At the r2SCAN level, K2CoAgH6 (P-3m1) shows a V/N of 13.8 Å³/atom.
At the r2SCAN level, LaCoIn₅ (#123) shows a V/N of 23.6 Å³/atom.
According to r2SCAN+rVV10, PtTe2Br (C2/m) has a V/N of 26.1 Å³/atom.
According to r2SCAN, YAu₂Ga₄ (#62) has a V/N of 18.4 Å³/atom.
According to r2SCAN, SrAuSi₂ (#11) has a V/N of 21.0 Å³/atom.
At the r2SCAN level, La3RuSn (P-1) shows a V/N of 29.6 Å³/atom.
At the r2SCAN level, ScMg₈Au₆ (#148) shows a V/N of 20.2 Å³/atom.
According to r2SCAN+U, Rb2CuZnF6 (Pmmm) has a V/N of 13.8 Å³/atom.
According to r2SCAN, BaC₂O₄ (#2) has a V/N of 14.3 Å³/atom.
At the r2SCAN level, SnNbSe₂ (#187) shows a V/N of 23.8 Å³/atom.
At the r2SCAN level, La₂Rh₆GeB (#59) shows a V/N of 17.2 Å³/atom.
At the r2SCAN level, Mg₆PdAg₅ (#10) shows a V/N of 17.6 Å³/atom.
According to r2SCAN, Ca2Ag4ZnAl3 (P-4m2) has a V/N of 20.6 Å³/atom.
According to r2SCAN, BaSrMg₆ (#38) has a V/N of 32.1 Å³/atom.
According to r2SCAN+U+rVV10, CrBr₂·2H₂O (#12) has a V/N of 14.0 Å³/atom.
According to r2SCAN, PdTa₃S₆ (#193) has a V/N of 18.3 Å³/atom.
According to r2SCAN+rVV10, TlAg2PdBr8 (P2/m) has a V/N of 27.4 Å³/atom.
At the r2SCAN level, Sr₄HgTl₃ (#139) shows a V/N of 33.1 Å³/atom.
According to r2SCAN+rVV10, C₁₀H₆AgNO₂ (#2) has a V/N of 10.0 Å³/atom.
According to r2SCAN, Mg₄Pt (#55) has a V/N of 20.7 Å³/atom.
At the r2SCAN+rVV10 level, CsHI3 (P-1) shows a V/N of 40.6 Å³/atom.
According to r2SCAN, Sr₄In₃ (#148) has a V/N of 35.2 Å³/atom.
According to r2SCAN, K₆CuF₁₂ (#148) has a V/N of 18.0 Å³/atom.
At the r2SCAN level, LaNb₂Ga₄ (#139) shows a V/N of 18.9 Å³/atom.
Experimentally, Li2B2Se5 (C2/c) has a volume of 18.25 Å³/atom (diffraction). At the r2SCAN level, Li₂B₂Se₅ (#15) shows a V/N of 18.6 Å³/atom.
According to r2SCAN+rVV10, Cs₃PaPu₂S₆ (#12) has a V/N of 30.1 Å³/atom.
According to r2SCAN, Ni3Te4 (C2/m) has a V/N of 20.4 Å³/atom.
According to r2SCAN+rVV10, Cs₂CdBr₂F₂ (#139) has a V/N of 27.4 Å³/atom.
At the r2SCAN level, CaIn₂F₆ (#15) shows a V/N of 14.2 Å³/atom.
At the r2SCAN level, KCrP₂O₅S₂ (#5) shows a V/N of 18.6 Å³/atom.
According to r2SCAN, LiAlCr4S8 (F-43m) has a V/N of 17.9 Å³/atom.
According to r2SCAN, La₂NbIr₄Si₃ (#115) has a V/N of 18.3 Å³/atom.